{"compound": "K3Na2Mn5O10", "space_group": "Pmmn", "method": "r2SCAN+U+rVV10", "energy of formation [eV per atom]": -1.99}
{"compound": "MgAl2H8", "space_group": "C2/m, monoclinic", "method": "vdW-DF-cx", "volume [Å³ per atom]": 9.3}
{"compound": "Mg2FeTiO6", "space_group": "R3, rhombohedral", "method": "DFT-PBE", "energy of formation [eV per atom]": -2.34}
{"compound": "RhAuCd2H2", "space_group": "P4/mmm, tetragonal", "method": "DFT (r2SCAN)", "bulk modulus [GPa]": 116}
{"compound": "K2VF6", "space_group": "I4/mmm, tetragonal", "system": "bands: r2scan", "method": "constrained RPA (on r2SCAN's bands without spin)", "repulsion U in the frontier d bands by constrained RPA [eV]": 6.9, "Hund's coupling J in the frontier d bands by constrained RPA [eV]": 0.51, "ratio U/W of the frontier d bands by constrained RPA": 29.94, "ratio of the cost of moving an electron between two ions to its orbitals' spread by hopping": 39.47}
{"compound": "Cu3Ru4O12", "space_group": "P-1, triclinic", "method": "DFT (r2SCAN)", "volume [Å³ per atom]": 10.6}
{"compound": "LuMnO3", "space_group": "Pnma", "method": "DFT (r2SCAN)", "calculated band gap [eV]": 0.92, "expt.": "LuMnO3 (P63cm): band gap 1.1 eV (single crystal, onset of optical conductivity)"}
{"compound": "RbPbVO4", "space_group": "P21/m, monoclinic", "method": "DFT (r2SCAN)", "energy of formation [eV per atom]": -2.18}
{"compound": "Ti3CoBe2Al3", "space_group": "P-62m, hexagonal", "method": "DFT (r2SCAN)", "volume [Å³ per atom]": 13.6}
{"compound": "LuBiO2Cl2", "space_group": "P4mm, tetragonal", "method": "DFT (r2SCAN)", "volume [Å³ per atom]": 17.4}
{"compound": "Ta2Co3Si", "space_group": "R-3m, rhombohedral", "method": "DFT (r2SCAN)", "volume [Å³ per atom]": 12.5}
{"compound": "Fe2O3", "space_group": "C2/c, monoclinic", "method": "r2SCAN+U+rVV10, by a search for non-collinear orders", "net moment with spins free to turn [μB per formula unit]": 0.00}
{"compound": "Sr2CoCrO5", "space_group": "Pmc21, orthorhombic", "method": "r2SCAN+U", "net moment [μB per atom]": 0.00}
{"compound": "LiVF3", "space_group": "Cmc21, orthorhombic", "method": "r2SCAN+U", "net moment [μB per atom]": 0.00}
{"compound": "ThGe2O6", "space_group": "P-31m, trigonal", "method": "DFT (r2SCAN)", "energy of formation [eV per atom]": -2.61}
{"compound": "SrPt2Si2", "space_group": "P4/nmm, tetragonal", "system": "no spin", "method": "DFT (r2SCAN)", "bulk modulus [GPa]": 126}
{"compound": "BaMgSi", "space_group": "Cmc21, orthorhombic", "method": "hybrid DFT (HSE06)", "calculated least direct gap [eV]": 0.58}
{"compound": "Cs4Ag2Te3", "space_group": "C2/c, monoclinic", "method": "DFT (r2SCAN)", "energy of formation [eV per atom]": -0.90}
{"compound": "GaP", "space_group": "P6422, hexagonal", "method": "hybrid DFT (HSE06)", "calculated least direct gap [eV]": 1.46, "expt.": "GaP (zincblende, F-43m): smallest direct gap 2.78 eV (300 K)"}
{"compound": "K2Si2O5", "space_group": "Cccm, orthorhombic", "method": "DFT (r2SCAN)", "net moment [μB per atom]": 0.00}
{"compound": "Cs2AgO", "space_group": "C2/m, monoclinic", "method": "DFT (r2SCAN)", "energy of formation [eV per atom]": -0.73}
{"compound": "MgPdF6", "space_group": "R-3, rhombohedral", "method": "r2SCAN+rVV10", "volume [Å³ per atom]": 11.6, "expt.": "volume 12.06 Å³/atom (diffraction)"}
{"compound": "GdAuSi", "space_group": "P-6m2", "method": "DFT (r2SCAN)", "net moment [μB per atom]": 2.45}
{"compound": "Rb2TiVCl6", "space_group": "P-3m1, trigonal", "method": "r2SCAN+U", "density [g/cm³]": 2.96, "energy above competing phases [meV/atom]": 22}